First-principles data

Within DFT (LDA), double perovskite WZnBa<sub>2</sub>O<sub>6</sub> (+2.4% [110] uniaxial strain, lateral dimensions fixed) is found to have a calculated smallest direct gap of 3.044 eV.
Within GLLB-SC, ordered Sn<sub>0.5</sub>Si<sub>0.5</sub>O<sub>2</sub> (P2) (biaxial ε<sub>∥</sub> = +1%, (001) plane) is found to have a calculated smallest direct gap of 5.623 eV.
In2GaAlSb4 (P3m1) (+2.4% biaxial strain in the (0001) plane) was studied in DFT (r2SCAN), where its energy relative to the unstrained cell equals 11.70 meV/atom and its mean in-plane stress, positive in tension equals 2.350 GPa.
SiGe (R-3m) was studied in DFT (LDA), where its density equals 4.030 g/cm³, its mean distance to the nearest neighbour equals 2.354 Å, its lattice constant a equals 3.888 Å, its lattice constant c equals 19.02 Å and its mean distance from the Ge site to its 4 nearest neighbours equals 2.393 Å.
InTi<sub>2</sub>C MAX phase (at 3 gigapascals) was studied in PW91, where its density of states within about 0.2 eV of the Fermi level equals 0.321 states/eV per atom.
InGa2N3 (P3m1) (-2% biaxial strain in the (0001) plane) was studied in PET-OMat-S (machine-learned potential), where its energy relative to the unstrained cell equals 10.16 meV/atom and its mean in-plane stress, positive in tension equals -6.508 GPa.
SnGeSi2O8 (Pmmm) was studied in SCAN (remark: doubtful: it includes the strain energy of another functional's geometry), where its formation energy equals -2.31 eV per atom.
Within AM05, AlGa<sub>3</sub>SbAs<sub>3</sub> (Cm) is found to have a formation energy of -0.29 eV per atom.
MoMgPb<sub>2</sub>O<sub>6</sub> (I4/m) was studied in PET-OMat-S (machine-learned potential), where its lowest optical phonon at the zone centre (negative if imaginary) equals -50.36 cm⁻¹.
InAs (shear strain of +4.5% between the [001] and [110] directions) was studied in GFN1-xTB (tight binding), where its lowest optical phonon at the zone centre (negative if imaginary) equals 226.0 cm⁻¹.
Within DFT-PBEsol, γ-MgH2 (Pbcn) (-2% biaxial strain in the (001) plane) is found to have an electron effective mass of 0.52 electron masses.
BiTaK<sub>2</sub>O<sub>6</sub> (Amm2) was studied in SevenNet-l3i5 (machine-learned potential), where its volume equals 14.4 Å³ per atom.
NbTaLi<sub>2</sub>O<sub>6</sub> (R3) was studied in DFT (LDA), where its lattice constant a equals 5.078 Å, its lattice constant c equals 13.69 Å, its density equals 6.253 g/cm³ and its mean distance to the nearest neighbour equals 1.921 Å.
Fe<sub>2</sub>Mn (Fmmm) (shear strain of +4.5% between the [001] and [100] directions) was studied in DFT-PBEsol, where its density of states within about 0.2 eV of the Fermi level equals 1.197 states/eV per atom, its mean Fermi velocity equals 2.890 10⁵ m/s, its spin polarisation near the Fermi level equals 48.88 % and its largest spin moment on one atom equals 2.184 μB.
Within DFT-PBE, ordered Sn<sub>0.2</sub>Si<sub>0.3</sub>Ge<sub>0.5</sub> (R3m) (+1.5% [0001] uniaxial strain, lateral dimensions fixed) is found to have a mean distance to the nearest neighbour of 2.492 Å, a shortest distance from Sn to its first shell of neighbours of 2.610 Å and a longest distance from Sn to its first shell of neighbours of 2.711 Å.
PbSiCl<sub>6</sub> (P312) was studied in PBE+D3(BJ), where its electron effective mass equals 1.32 electron masses.
Within DFT-PBE, CuPt-ordered In<sub>0.5</sub>Ga<sub>0.5</sub>As (R3m) is found to have a lattice constant a of 4.224 Å, a lattice constant c of 20.75 Å, a density of 5.198 g/cm³ and a mean distance to the nearest neighbour of 2.539 Å.
Within PW91, AlGaSc<sub>2</sub>O<sub>6</sub> (R3) (remark: doubtful: it includes the strain energy of another functional's geometry) is found to have a formation energy of -2.97 eV per atom.
NiIr<sub>2</sub>CoSi<sub>4</sub> (Pm) (at 4 gigapascals) was studied in DFT-PBE, where its volume equals 13.1 Å³ per atom.
ordered NiGe<sub>0.25</sub>Si<sub>0.75</sub> (R3) (biaxial ε<sub>∥</sub> = -1%, (0001) plane) was studied in SevenNet-l3i5 (machine-learned potential), where its energy relative to the unstrained cell equals 0.877 meV/atom and its mean in-plane stress, positive in tension equals -1.169 GPa.
AlTiO3 (R3c, #161) was studied in MACE-MPA-0 (machine-learned potential), where its formation energy equals -2.98 eV per atom.
Within BLYP, cubic MoNa<sub>2</sub>O<sub>4</sub> is found to have a volume of 14.4 Å³ per atom. In the lab, MoNa2O4 (Fd-3m) shows a volume of 13.50 Å³/atom (298 K, diffraction).
Within HSE06@PBE, a free-standing 2D crystal of SnO<sub>2</sub> is found to have an ionization energy of 9.70 eV.
AlRuLa<sub>2</sub>O<sub>6</sub> (P4/mmm) (at 12 gigapascals) was studied in DFT-PBEsol, where its density of states within about 0.2 eV of the Fermi level equals 0.330 states/eV per atom.
Ni2Cu3 (C2/m) (-4.5% biaxial strain in the (001) plane) was studied in DFT (r2SCAN), where its energy relative to the unstrained cell equals 41.73 meV/atom and its mean in-plane stress, positive in tension equals -13.88 GPa.
Within PET-OMat-S (machine-learned potential), Co<sub>3</sub>FeB<sub>4</sub> (Pm) is found to have a volume of 7.8 Å³ per atom.
wurtzite CdS was studied in DFT-PBEsol, where its calculated smallest direct gap equals 1.079 eV. Measurements on it find a band gap of 2.5 eV (wurtzite).
rutile-type WO<sub>2</sub> (biaxial ε<sub>∥</sub> = -2.4%, (001) plane) was studied in DFT (LDA), where its volume equals 10.5 Å³ per atom. Measurements on unstrained WO2 (P21/c) find a volume of 11.09 Å³/atom (diffraction).
Within SCAN, Sn<sub>3</sub>S<sub>5</sub>Se (P3m1) (biaxial ε<sub>∥</sub> = -2.25%, (0001) plane) is found to have a calculated band gap of 0.82 eV.
Within PET-OMAD-S (machine-learned potential), TlAuCs<sub>2</sub>I<sub>6</sub> (P4/mmm) (at 4 gigapascals) is found to have a volume of 36.0 Å³ per atom.
Hf<sub>2</sub>CaSrO<sub>6</sub> (P4/mmm) was studied in SevenNet-0+D3(BJ) (machine-learned potential), where its bulk modulus equals 170 GPa.
Within PBE+U, SnNiMnO<sub>4</sub> (Imma) is found to have a formation energy of -1.75 eV per atom.